Crystal  Symmetry  Case  Functional  Remark  Result  measured
TaNbMn2Ni4  P4/mmm, no. 123  -0.5% uniaxial strain along [001]  DFT-r2SCAN  -  net magnetization 0.71 μ_B/atom  -
MgMn4Ga3  R-3m  -  DFT-PBEsol  -  heat of formation 0.02 eV per atom  -
PbCdSn4Se6  P2/m  at 6 GPa  DFT-r2SCAN  -  cell length a 7.170 Å; lattice constant b 4.128 Å; cell parameter along the c axis 9.993 Å; calculated density 7.120 g cm⁻³; mean distance to the closest neighbouring atom 2.876 Å; mean distance between the selenium site and the 6 closest atoms 2.911 Å  -
Mg5Pd4Pt  P4/mmm, no. 123  +1.12% shear strain between [100] and [001]  DFT-r2SCAN  doubtful  density of states N(E) averaged over approximately EF ± 0.2 eV 0.253 states/eV per atom  -
Sr3SnH2  Cmcm  -  DFT-HSE06  -  theoretical energy gap 0.57 eV  -
GeCl3F3Si  C2/m, no. 12  -  HSE06+D3  -  theoretical minimum direct energy gap 6.408 eV  -
U3O8  Cmmm, no. 65  started as C222  BEEF-vdW  -  highest spin moment of any atom 0.779 μB  -
Fe3CoNi2  C2/m  -  rVV10  -  density of states N(E) averaged over approximately EF ± 0.2 eV 1.088 states/eV per atom; spin polarization near the Fermi level -12.65 %; highest spin moment of any atom 2.443 μB  -
Mg3Sn2S2Te3  R3m, no. 160  -  B1WC  -  theoretical minimum direct energy gap 1.148 eV  -
YOBr  R-3m, no. 166  -  HSE06+D3  -  theoretical energy gap 4.94 eV  -
In2GaP2As  Imm2  -  DFT-PBEsol  -  V/N 24.4 Å³ per atom  -
C7H8O2Te  P-1, no. 2  +0.75% uniaxial strain along [010]  rVV10  -  V/N 10.6 Å³ per atom  -
Y3Ru2Zn4  C2/m, no. 12  +3% biaxial strain in the (001) plane  HSEsol  -  theoretical energy gap 0.00 eV  -
BiO2  I4_1/amd, no. 141  -  DFT-r2SCAN  -  bulk modulus K 114 GPa  -
NiZn2In  P6_3/mmc, no. 194  on the lattice of NiZn2Al  DFT-PBEsol  -  density of states N(E) averaged over approximately EF ± 0.2 eV 0.242 states/eV per atom  -
Ag  -  +0.75% biaxial strain in the (111) plane  EAM (force field)  -  V/N 17.3 Å³ per atom  unstrained Ag (Fm-3m): volume 16.87 Å³/atom (diffraction)